Simulation summary

According to PBE, trigonal AlGaP$_2$ in P3m1, #156 (+1% strain applied along the [1$\bar{1}$00] axis) has an energy relative to the unstrained structure of 0.828 meV per atom and a σ$_{uniaxial}$ (tensile > 0) of 1.267 GPa. According to PBEsol, orthorhombic BiLi$_2$SbS$_4$ in Pmma, #51 (at 1.5 GPa) has a theoretical band gap E$_g$ of 0.0 eV. At the PBE+D3 level, rutile zinc difluoride in P4$_2$/mnm, #136 (+3% strain applied along the [001] axis) (remark: doubtful) shows a hole conductivity effective mass (directional harmonic mean) of 3.478 mₑ. According to optB88-vdW, trigonal WNbS$_3$Se in P3m1, #156 has a density of electronic states g(E) within roughly 0.2 eV on either side of the Fermi level of 0.457 states/eV per atom. According to PBE, orthorhombic SnGeSi$_{14}$ in Amm2, #38 has an E$_{form}$ of 0.0 eV atom⁻¹. At the SevenNet-l3i5 (machine-learned potential) level, alpha-copper indium diselenide ((001) biaxial strain, ε = +1%) shows a mean atomic volume of 26 Å³ per atom. When unstrained CuInSe2 (I-42d) is measured, the volume is 24.26 Å³/atom (diffraction). According to PBE, monoclinic CrMo$_7$N$_8$ in Cm, #8 ((001) biaxial strain, ε = -1.5%) has a density of electronic states g(E) within roughly 0.4 eV on either side of the Fermi level of 0.454 states/eV per atom, an energy relative to the unstrained structure of 7.611 meV per atom and an average in-plane stress (tensile positive) of -8.585 GPa. At the PET-MAD-S 1.6 (machine-learned potential) level, CsCl-type RhMg shows a mean atomic volume of 15 Å³ per atom. When it is measured, the volume is 14.88 Å³/atom (diffraction).